Comparing methods with experiment: static dielectric constant

double perovskite Ba2YNbO6: calculated: r2SCAN 54.26; PBE 79.65 | lab: 33 (at 1 MHz); 29 (ceramic, 300 K, at 4.9 GHz)
Zn2SiO4 (R-3): calculated: r2SCAN 6.87; r2SCAN+rVV10 6.9; r2SCAN+D3(BJ) 6.885; PBEsol 7.336 | lab: 6.6 (polycrystal, millimetre-wave dielectric measurement); 6.5 (willemite, ceramic, microwave frequency, up to 97% dense, sintered at 1340 C)
fluorite-type SrCl2: calculated: PBE0 7.73; r2SCAN 7.33; HSE06 7.85; LDA 7.24; PBE 8.545 | lab: 9.19 (298 K); 9.2 (fluorite, 298 K)
columbite MgNb2O6: calculated: PBE 24.3; r2SCAN 21.7; LDA 20.9; HSE06 21.7; PBE0 21.6 | lab: 21.4 (ceramic, at microwave frequency)